First-principles data

| formula | space group | system | theory | remark | result | experiment |
|---|---|---|---|---|---|---|
| HfNiGa | No. 189 | (10-10) face, 11.8 Å film | DFT (r2SCAN) | - | work function Φ 4.05 eV | - |
| CdHfF6 | No. 225 | (001) face, 4.2 Å film | PET-OMAD-S+D3(BJ) (machine-learned potential) | - | surface energy 0.39 J/m² | - |
| LaAgSb2 | No. 129 | (100) face, 8.8 Å film | WC | - | computed energy gap 0.00 eV | bulk LaAgSb2 (P4/nmm): band gap 0 eV (a metal, no gap) |
| ordered In0.2Ga0.8P0.4Sb0.6 | No. 8 | As_Sb (next to 2 Ga and 2 In), 1 in 9 | DFT (LDA) | doubtful: it includes the strain energy of another functional's geometry | substitution energy E_sub -0.39 eV | - |
| ZrGe3 | No. 63 | (001) face, 7.6 Å film | DFT-PBEsol | - | surface energy 1.15 J/m² | - |
| CaIrGaAl | R3m | (11-20) surface, 12.8 Å film | hybrid DFT (HSE06) | - | computed energy gap 0.00 eV | - |
| Sc4Zn3Si | No. 166 | (10-10) face, 6.7 Å film | r2SCAN+D3(BJ) | - | computed energy gap 0.00 eV | - |
| Y6BSe3S2 | No. 12 | - | DFT-PBEsol | - | elastic-constant Debye temperature TD 380.3 K | - |
| Lu3Pd4 | No. 148 | Au_Pd (site 2 of 3), 1 in 16 | DFT-PBEsol | - | substitution energy E_sub 0.25 eV | - |
| Ga6AlSb7 | P1 | Cd substituting for Ga (site 5 of 6), 1 in 12 | DFT (LDA) | doubtful: it includes the strain energy of another functional's geometry | substitution energy E_sub 0.59 eV | - |
| TaRuSi | No. 11 | - | DFT-PBEsol | without LO-TO splitting | highest phonon wavenumber at q = 0 (without LO–TO splitting) 431 1/cm | - |
| ordered In0.5Al0.5S | No. 140 | (100) face, 7.8 Å film | hybrid DFT (HSE06) | - | ionization potential (IP) 5.35 eV | - |
| MoAl5 | No. 182 | - | PBEsol+DMFT | - | largest persistent d-electron local moment in the paramagnet 0.057 μ_B; maximum instantaneous local moment of a d shell 1.727 μ_B | - |
| B2NP | No. 115 | (100) face, 10.1 Å film | DFT (r2SCAN) | - | average distance from each atom to its closest neighbor 1.691 Å; slab thickness d between the centres of the outermost atoms 9.357 Å; smallest interatomic separation 1.504 Å | - |
| AgCuAu2Sn2 | No. 67 | (010) face, 6.6 Å film | DFT (r2SCAN) | - | average distance from each atom to its closest neighbor 2.767 Å; slab thickness d between the centres of the outermost atoms 4.162 Å; smallest interatomic separation 2.708 Å | - |
| CaMg2Rh | No. 62 | Al_Mg, 1 in 16 | DFT-PBEsol | - | unit-cell parameter a 7.764 Å; b lattice parameter 7.786 Å; cell length c 5.615 Å; average of the 12 shortest interatomic distances from the doping site 3.058 Å; ΔV/V (per-atom volumes) -0.778 % | - |
| HfZr2SnO8 | No. 111 | - | AM05 | - | heat of formation -3.02 eV/atom | - |
| MoN | No. 194 | Ga_Mo (site 1 of 2), 1 in 16 | r2SCAN+SOC | doubtful: it includes the strain energy of another functional's geometry | substitution energy E_sub 2.07 eV | - |
| Cr3Si-type V3Pt | - | - | DFT (LDA) | - | computed energy gap 0.00 eV | band gap 0 eV (A15, a metal, no gap) |
| GaGe2Bi | - | (110) film, about 8 Å thick, with Sb for the outermost Bi | DFT (r2SCAN) | - | work function Φ 4.54 eV | - |
| BaIr2Sn2 | No. 70 | (010) face, 5.8 Å film | DFT (r2SCAN) | - | average distance from each atom to its closest neighbor 2.786 Å; slab thickness d between the centres of the outermost atoms 4.001 Å; smallest interatomic separation 2.599 Å | - |
| YRuRh2C | No. 123 | neutral V_Rh, 30-atom cell, from the pure elements | PET-OMat-S (machine-learned potential) | - | formation energy E_f 1.24 eV | - |
| SrMg2InSn | No. 107 | (100) face, 4.7 Å film | DFT (r2SCAN) | - | surface energy 0.79 J/m² | - |
| ordered Ga0.875Al0.125P0.375As0.625 | No. 8 | N_P (site 3 of 3), 1 in 6 | DFT (r2SCAN) | - | substitution energy E_sub 0.95 eV | - |
| CaCo3B2 | No. 191 | neutral C_i, 36-atom cell, from the pure elements | hybrid DFT (HSE06) | doubtful: it includes the strain energy of another functional's geometry | formation energy E_f 2.60 eV | - |
| body-centered cubic V | - | (10-10) face, 11.1 Å film | hybrid DFT (HSE06) | - | work function Φ 3.95 eV | V (Im-3m): work function 4.3 eV |
| Hf2ZrS4Se2 | No. 1 | Ti_Zr, 1 in 4 | rVV10 | - | substitution energy E_sub 0.89 eV | - |
| Sc2HfInC | No. 123 | neutral Hf_In, 30-atom cell, from the pure elements | OFR2 | doubtful: it includes the strain energy of another functional's geometry | formation energy E_f 2.95 eV | - |
| CrPt6Ga | No. 123 | neutral Cr_Ga, 32-atom cell, from the pure elements | DFT-PBEsol | - | formation energy E_f 0.85 eV | - |
| MgPt3O6 | No. 65 | Li_Mg, 1 in 4 | DFT-PBEsol | doubtful | total magnetization of the cell 0.227 μ_B; largest single-site spin moment (m_max) 0.038 μ_B | - |
| Ba3MoO6 | No. 148 | - | DFT-PBEsol | - | single-crystal elastic constant C44 17.19 GPa; Poisson's ratio from the Hill-averaged bulk and shear moduli 0.382; longitudinal sound speed in the polycrystalline material 4.598 km/s; vt (polycrystal) 2.007 km/s; elastic-constant Debye temperature TD 257.8 K | - |
| KMnCl3 | No. 2 | - | hybrid DFT (HSE06) | - | computed widest band gap in the vicinity of the Fermi level 5.516 eV; computed occupied-unoccupied gap 5.516 eV; largest single-site spin moment (m_max) 4.461 μ_B | KMnCl3 (β, Pnma): ordered moment 3.78 μB (for Mn, spiral magnetic structure) |